DFT results

When β-tellurium(VI) oxide is calculated with GGA-PBEsol, the atomic volume is 11.5 Å3/atom. In experiments on it, the volume is 11.27 Å³/atom (diffraction).